Q: What does GGA-PBE give for AlSb in F4̄3m, No. 216?
A: The cell volume per atom is 30.1 Å3/atom.
When it is measured, the volume is 28.86 Å³/atom (diffraction).

Task: estimate the r²SCAN result for orthorhombic WSnO₄ (biaxially strained by +2.4% in the (010) plane).
Answer: cell volume per atom 14.3 Å3/atom
Measurements on unstrained WSnO4 (Pnna) find a volume of 13.65 Å³/atom (diffraction).

Q: What does GGA-PBE give for B2 RuAl in Pm-3m (-2.4% uniaxial strain along [110])?
A: The cell volume per atom is 13.4 Å3/atom.
In the lab, unstrained RuAl (Pm-3m) shows a volume of 13.39 Å³/atom (diffraction).

Q: What does GGA-PBEsol give for CdSnP₂ in R3m, No. 160 (-2.4% uniaxial deformation along [11̄00])?
A: The cell volume per atom is 25.2 Å3/atom.

Task: estimate the MACE-MPA-0 (machine-learned potential) result for Pb₄Sn₃Se₇ in R3̄m, No. 166 (biaxially strained by +2% in the (0001) plane).
Answer: cell volume per atom 29.5 Å3/atom

Task: estimate the GGA-PBEsol result for Hf₂NbO₆ in P3̄m1, No. 164.
Answer: cell volume per atom 10.4 Å3/atom

Q: What does PBE+U give for Sr₃PbV₂O₉ in P6̄2c, No. 190?
A: The cell volume per atom is 15.0 Å3/atom.

Task: estimate the PET-OMat-S (machine-learned potential) result for ordered Mg₀.₅Zn₀.₅Te in P3m1, No. 156.
Answer: cell volume per atom 32.0 Å3/atom

Q: What does rev-vdW-DF2 give for Ge2Si3C3Sn2 in R3m?
A: The cell volume per atom is 16.9 Å3/atom.

Q: What does GGA-PBEsol give for IrNiGeSi in Pmc2₁, No. 26 (+3.6% uniaxial deformation along [001])?
A: The cell volume per atom is 13.7 Å3/atom.

Task: estimate the GGA-PBE result for Ta3Ti2WN6 in P3.
Answer: cell volume per atom 11.1 Å3/atom

Task: estimate the GGA-PBEsol result for PdPtTe₂ in Pmmm, No. 47.
Answer: cell volume per atom 26.7 Å3/atom